Pd1 Pt1 Sb1 (F4̄3m, cubic) by DFT (PBEsol) → density of states within about 0.2 eV of the Fermi energy 0.591 states/eV per atom, mean Fermi speed 7.209 10⁵ m/s, elastic stiffness coefficient c11 145.9 GPa, elastic stiffness coefficient c12 151.6 GPa, elastic stiffness coefficient c44 -10.79 GPa, intraband plasma frequency ω_p (isotropic average) 6.516 eV
Pd3 Zn1 (Pm3̄m, cubic) by mBEEF (remark: doubtful) → density of states within about 0.2 eV of the Fermi energy 0.975 states/eV per atom
La3 Ru1 Zn2 (P4/mmm, tetragonal), under biaxial strain of -1.6% in the (001) plane by DFT (LDA) → density of states within about 0.2 eV of the Fermi energy 1.068 states/eV per atom
Ir1 Pt3 (I4/mmm, tetragonal) by r2SCAN+rVV10 → density of states within about 0.2 eV of the Fermi energy 1.455 states/eV per atom, mean Fermi speed 3.669 10⁵ m/s, intraband plasma frequency ω_p (isotropic average) 6.821 eV, ab-plane unscreened plasma frequency 7.326 eV, Drude plasma energy ħω_p along the c axis 5.680 eV, direction-averaged resistivity scaling figure of merit (ρ_0λ) 4.946 10⁻¹⁶ Ω m²
Ti6AgSn2 (P-62m) by r2SCAN+SOC → density of states within about 0.2 eV of the Fermi energy 0.954 states/eV per atom
Ag3 Ca1 Si1 (I4mm, tetragonal) by r2SCAN+SOC → density of states within about 0.2 eV of the Fermi energy 0.419 states/eV per atom
Co1 P2 Ru1 Sc1 (I4̄m2, tetragonal) by hybrid DFT (HSE06) → density of states within about 0.2 eV of the Fermi energy 0.279 states/eV per atom
IrPdGe4 (P4/mmm), on the lattice of IrNiGe4 by MS0 → density of states within about 0.2 eV of the Fermi energy 0.221 states/eV per atom
Fe3Pt3Sb2As (P-6), on the lattice of Fe3Ni3Sb2As by optB88-vdW → density of states within about 0.2 eV of the Fermi energy 0.659 states/eV per atom, spin polarization around the Fermi energy -40.14 %, highest spin moment of any atom 2.202 μ_B
C3 Si5 (R3m, rhombohedral), uniaxial strain ε = +1% along [0001] by r2SCAN+D3(BJ)-ATM → density of states within about 0.2 eV of the Fermi energy 0.156 states/eV per atom, strain energy 1.724 meV/atom, uniaxial normal stress (compression negative) 4.425 GPa
Ca2 Co3 Fe1 P2 Si2 (C2, monoclinic), under biaxial strain of +2.4% in the (001) plane by hybrid DFT (HSE06) → density of states within about 0.2 eV of the Fermi energy 0.216 states/eV per atom, strain energy 13.31 meV/atom, average in-plane stress (tensile positive) 5.971 GPa
CuAl5 (C2/m) by DFT (r2SCAN) → density of states within about 0.2 eV of the Fermi energy 0.374 states/eV per atom, direction-averaged resistivity scaling figure of merit (ρ_0λ) 6.570 10⁻¹⁶ Ω m²
Ga1 Hf2 Sb3 (P4̄m2, tetragonal) by SCAN → density of states within about 0.2 eV of the Fermi energy 0.370 states/eV per atom
Co1 Si1 Sr1 (P4/nmm, tetragonal) by TPSS → density of states within about 0.2 eV of the Fermi energy 0.575 states/eV per atom
Nb1 Pd2 (I4/mmm, tetragonal) by optB86b-vdW → density of states within about 0.2 eV of the Fermi energy 0.741 states/eV per atom, mean Fermi speed 3.200 10⁵ m/s
Cu3 Ni3 Sn2 (Fmmm, orthorhombic), under biaxial strain of +1.5% in the (100) plane by optB88-vdW → density of states within about 0.2 eV of the Fermi energy 0.553 states/eV per atom
Cu1 La2 Zn1 (R3m, rhombohedral) by rev-vdW-DF2 → density of states within about 0.2 eV of the Fermi energy 1.084 states/eV per atom, mean Fermi speed 2.824 10⁵ m/s
ordered Ta₀.₅Nb₀.₅N (Pmma, orthorhombic) by DFT (r2SCAN) → density of states within about 0.2 eV of the Fermi energy 0.168 states/eV per atom
Bi1 Sb1 Zr2 (R3m, rhombohedral), uniaxial strain ε = -1.5% along [0001] by r2SCAN-L → density of states within about 0.2 eV of the Fermi energy 0.321 states/eV per atom, mean Fermi speed 2.807 10⁵ m/s
Al2 Pd1 (Fm3̄m, cubic) by WC → density of states within about 0.2 eV of the Fermi energy 0.384 states/eV per atom, mean Fermi speed 10.63 10⁵ m/s
HfV2N (P4/nmm), on the lattice of TiV2N by DFT (r2SCAN) → density of states within about 0.2 eV of the Fermi energy 0.846 states/eV per atom
In3 S2 Se2 (C2/m, monoclinic), under biaxial strain of -1.5% in the (001) plane by DFT (PBEsol) → density of states within about 0.2 eV of the Fermi energy 0.183 states/eV per atom, strain energy 3.492 meV/atom, average in-plane stress (tensile positive) -1.635 GPa
Pd5 Si4 Ti1 (P4/mmm, tetragonal) by HSEsol → density of states within about 0.2 eV of the Fermi energy 0.353 states/eV per atom, spin polarization around the Fermi energy -0.49 %, highest spin moment of any atom 0.982 μ_B
C2 N1 Ti3 (P3̄m1, trigonal) by hybrid DFT (HSE06) → density of states within about 0.2 eV of the Fermi energy 0.165 states/eV per atom
C1 Hf2 N3 Ti2 (Pmmm, orthorhombic) by DFT (LDA) → density of states within about 0.2 eV of the Fermi energy 0.344 states/eV per atom
Ag1 Ga2 In1 (Pmm2, orthorhombic), lattice fixed to that of AgInSn₂ by LAK (remark: doubtful) → density of states within about 0.2 eV of the Fermi energy 0.469 states/eV per atom, mean Fermi speed 7.584 10⁵ m/s
Cu1 Pd1 Sr2 (R3m, rhombohedral) by WC → density of states within about 0.2 eV of the Fermi energy 0.576 states/eV per atom, mean Fermi speed 5.218 10⁵ m/s
Ca1 Hf1 Ir2 Nb1 (I4̄m2, tetragonal) by vdW-DF-C09 → density of states within about 0.2 eV of the Fermi energy 0.559 states/eV per atom
B1 Ga1 N1 Sb1 (Pmc2₁, orthorhombic) by HSE12 → density of states within about 0.2 eV of the Fermi energy 0.166 states/eV per atom
Pt1 S3 Te1 Zr1 (P3m1, trigonal) by r2SCAN-L → density of states within about 0.2 eV of the Fermi energy 0.176 states/eV per atom
Heusler ScCo₂Sn, at a pressure of 15 GPa by DFT (r2SCAN) → density of states within about 0.2 eV of the Fermi energy 0.320 states/eV per atom, mean Fermi speed 4.955 10⁵ m/s, spin polarization around the Fermi energy 66.50 %, highest spin moment of any atom 0.781 μ_B [observed: ScCo2Sn (Fm-3m) at ambient pressure: ordered moment = 0.55 μB (for Co, magnetization at 5 K)]
SrIn5 (P6/mmm), +2.25% shear strain between [11-20] and [0001] by hybrid DFT (HSE06) → density of states within about 0.2 eV of the Fermi energy 0.484 states/eV per atom, strain energy 0.833 meV/atom, tangential stress 0.412 GPa